Calculated properties

Formula & Symmetry & Functional & Remark & Result & experimental value \\
\hline
natrotantite (Na2Ta4O11) & - & optB88-vdW & - & average volume per atom 12.2 Å^3/atom & volume = 11.92 Å³/atom (293 K, diffraction) \\
zincochromite (ZnCr2O4) & - & PBE+U & the highest of several & wavenumber of the LO mode at the zone centre 665 cm⁻¹ & - \\
TiAu2 & I4/mmm & r2SCAN meta-GGA & - & average volume per atom 16.9 Å^3/atom & volume = 16.74 Å³/atom (diffraction) \\
monoclinic Bi2Mo3O12 & P21/c, monoclinic & DFT-LDA & - & calculated smallest valence-to-conduction band separation at the same k-point 2.29 eV & band gap = 2.88 eV \\